BaHSeI (P63mc) | DD-PBE0 | calculated band-gap energy: 5.23 eV
orthorhombic BTe (Fmm2, orthorhombic), strained +1.12% in shear between [010] and [100] | DFT-LDA | calculated band-gap energy: 1.26 eV
wurtzite ZnO (P63mc), -1.2% biaxial strain in the (10-10) plane | HSE06 hybrid DFT | calculated band-gap energy: 2.48 eV [measured: unstrained ZnO (P63mc): band gap 3.2 eV (300 K)]
Ga2Al2B3As7 (R3m), at 15 GPa | HSE06 hybrid DFT | calculated band-gap energy: 0.74 eV
InSb (Pmna), +3% uniaxial strain along [001], other dimensions held | HSE06 hybrid DFT | calculated band-gap energy: 0.00 eV [measured: unstrained InSb (zinc blende, F-43m): band gap 0.23 eV (literature experimental data extrapolated to 0 K)]
orthorhombic K2CdSiTe4 (Fmm2, orthorhombic) | optPBE-vdW | calculated band-gap energy: 0.71 eV
trigonal niobium tungsten oxide (Nb7W6O30) (P3, trigonal) | r2SCAN+rVV10 | calculated band-gap energy: 0.00 eV
hexagonal magnesium yttrium gold silicide (Mg3Y3AuSi2) (P-62m, hexagonal) | DFT-LDA | calculated band-gap energy: 0.00 eV
monoclinic Ba4SiBr4 (C2/m, monoclinic) | HSE06 hybrid DFT | calculated band-gap energy: 0.79 eV
α-calcium fluoride, under uniaxial strain of +1% in the [111] direction | DD-r2SCANH | calculated band-gap energy: 12.67 eV [measured: unstrained CaF2 (fluorite, Fm-3m): band gap 12.2 eV (low temperature)]
rhombohedral cadmium zinc selenide (Cd3ZnSe4) (R3m, rhombohedral) | evGW0@PBEsol | calculated band-gap energy: 1.39 eV
monoclinic Be2Sn2P3Sb (C2, monoclinic) | DD-PBE0 | calculated band-gap energy: 0.80 eV
tetragonal chromium boride (Cr5B3) (I4/mcm, tetragonal), -0.75% isotropic strain within the (001) plane | DFT-LDA | calculated band-gap energy: 0.00 eV [measured: unstrained Cr5B3 (I4/mcm): band gap 0 eV (metallic, no gap)]
Mg3BN3 (P4/mmm), +1.5% uniaxial strain along [001], other dimensions held | MS1 | calculated band-gap energy: 0.75 eV
tetragonal intermetallic CoPt2 (I4/mmm, tetragonal), (001) in-plane biaxial strain of +2%, no out-of-plane cell relaxation | DFT (PBEsol) | calculated band-gap energy: 0.00 eV
Mo2VSe2Te4 (P3m1), +1% biaxial strain in the (0001) plane | HSE06 hybrid DFT | calculated band-gap energy: 0.00 eV
trigonal Nb2Mo2SeTe7 (P3m1, trigonal) | HSE06 hybrid DFT | calculated band-gap energy: 0.00 eV
InGa4As5 (Cm) | r2SCAN meta-GGA | calculated band-gap energy: 0.64 eV [measured: Ga0.8In0.2As (alloy, F-43m): band gap 1.13 eV (film, 300 K, direct; epitaxial single crystal on (100) GaAs, n = 1e17-1e18 cm-3, electroreflectance)]
In4NSb3 (I222) | r2SCAN meta-GGA | calculated band-gap energy: 0.00 eV
rhombohedral Y2C3N6 (R-3c, rhombohedral), +2.4% isotropic strain within the (0001) plane | HSE06 hybrid DFT | calculated band-gap energy: 5.24 eV
monoclinic Pt3TiTeSe7 (Cm, monoclinic) | DFT-LDA | calculated band-gap energy: 0.00 eV
monoclinic Pd2GeSi (P21, monoclinic), with the lattice vectors of Ni2GeSi | HSE06 hybrid DFT | calculated band-gap energy: 0.00 eV
monoclinic intermetallic FeRuIr4 (P2/m, monoclinic) | rev-vdW-DF2 | calculated band-gap energy: 0.00 eV
orthorhombic barium tantalum niobium oxide (Ba2TaNbO7) (Amm2, orthorhombic), with the lattice vectors of Sr2TaNbO7 | HSE06 hybrid DFT | calculated band-gap energy: 3.93 eV
YClAt2 (R3m) | HSE06+D3 | calculated band-gap energy: 2.70 eV
Cu3AuTe2 (I4132) | DFT (PBEsol) | calculated band-gap energy: 0.00 eV
CuAl2S3I (Cm), +1.5% uniaxial strain along [100] | DFT (PBEsol) | calculated band-gap energy: 1.53 eV
triclinic C7H6FN3O4S2 (P1, triclinic) | DSH | calculated band-gap energy: 6.40 eV
trigonal LaGeTe3 (P-31m, trigonal), with the lattice vectors of LaSiTe3 | revM06 | calculated band-gap energy: 2.70 eV
triclinic ZnIn3AsSe4 (P1, triclinic), P1 atomic arrangement with 50% mixed pairs | mTASK | calculated band-gap energy: 2.16 eV
α-carbon monoxide (P213, cubic), under uniaxial strain of -1.2% in the [001] direction | DD-RSH-CAM (remark: doubtful: the cells may differ in a second way, such as a distortion that only some of them made, so their differences needn't come from the stated change) | calculated band-gap energy: 12.82 eV
triclinic Pb5GeO8 (P-1, triclinic), -2% isotropic strain within the (001) plane | OFR2 | calculated band-gap energy: 2.43 eV